Crystal  Space group  Method  Remark  ΔEf [eV/atom]  expt.
AuCuPt4Sn2  Amm2  PBE  doubtful: it includes the strain energy of another functional's geometry  -0.22  -
ordered Sn0.5Ge0.5Se2  P21/c  PBEsol  -  -0.15  -
CHfN2Ti2  P3m1  PET-OMAD-S (machine-learned potential)  -  -1.63  -
Cd2SnGeO6  R3  LDA  -  -1.78  -
Cs2I3Rb  I4/mmm  PBE+D3(BJ)  -  -1.79  -
L10 NiFe  P4/mmm  PBEsol  doubtful: it includes the strain energy of another functional's geometry  -0.04  -
GeTi  P4/nmm  PBEsol  -  -0.50  -
B2 CuZr  -  PBEsol  -  -0.12  -
AsB2Ga2N3  Pmm2  LDA  -  -0.13  -
As2In3Sb  Pm  PBE  -  -0.18  -
Al4Cu3NiTi4  Pm  PBE  -  -0.34  -
AlCu3Ni2  Pm  PBEsol  doubtful: it includes the strain energy of another functional's geometry  -0.05  -
CdDy4Ni  F-43m  PBE  -  -0.31  -
AlGaIn4Sb6  Pm  PBE  -  -0.13  -
CCl5Y3  P-62m  PBE  doubtful: it includes the strain energy of another functional's geometry  -1.20  -
GeHfRh  P-62m  LAK  -  -0.87  -
ordered Mg0.5Zn0.5O  Cm  MACE-MPA-0 (machine-learned potential)  -  -2.17  -
NaCl-type SbSc  -  PET-MAD-S 1.6 (machine-learned potential)  -  -1.13  formation enthalpy -224 kJ/mol, or -1.161 eV/atom (298 K, direct synthesis calorimetry)
S2Zr  P42/nmc  PBEsol  -  -1.40  S2Zr (hexagonal, P-3m1): formation enthalpy -577.4 kJ/mol (298 K)
Co2Fe3Mn  P-3m1  PBE  -  0.03  -
Cu9GdSn4  I4/mcm  PBE+U  -  -0.12  -
IrCu3  Cmmm  LDA  doubtful: it includes the strain energy of another functional's geometry  0.16  -
ZnPbS2  Pmmn  PET-MAD-S 1.6 (machine-learned potential)  -  -0.65  -
AlAsGaN  I212121  PET-OMat-S (machine-learned potential)  -  -0.50  -